At the HISS level, a neutral Sc interstitial in Sc5As4Se [I4/m] (30-atom cell) shows a DOS near E_F (about ±0.4 eV) of 0.343 states/eV per atom.

At the r2SCAN+D3(BJ) level, the (010) surface plane of orthorhombic beryllium zinc selenide (BeZnSe2) [Pmc2_1, No. 26] (slab thickness = 13.2 Å) shows a computed energy band gap of 3.00 eV.

According to r2SCAN+rVV10, a neutral H interstitial in Fe3Pt2Ni3 [P4mm] (32-atom cell, from the pure elements) (remark: doubtful: it includes the strain energy of another functional's geometry) has a defect formation energy of 0.14 eV.

According to LDA (VWN), orthorhombic AuC2Hf4Si [Amm2, No. 38] has a DOS near E_F (about ±0.4 eV) of 0.460 states/eV per atom.

According to HSE, tetragonal V-Rh-Pt compound V5RhPt4(110) [P4/mmm, No. 123] (slab thickness = 5.7 Å) (remark: doubtful: it includes the strain energy of another functional's geometry) has a surface energy σ of 2.88 J/m2.

According to r²SCAN, trigonal yttrium iron oxide (YFe2O6) [P-31m, No. 162] has a cell volume per atom of 11.0 Å3/atom.

At the evGW0@r2SCAN level, TiSi2-type Al2Ru shows a computed largest energy gap near the Fermi level of 1.171 eV and a computed HOMO-LUMO energy gap ΔE_HL of 1.171 eV. Experiment gives it a band gap of 0.3 eV (polycrystal, 95% dense, Arrhenius fit of resistivity above 500 K).

According to r²SCAN, the (110) surface of LiLuNiGe [F-43m] (6.5 Å film) has a surface energy σ of 1.04 J/m2.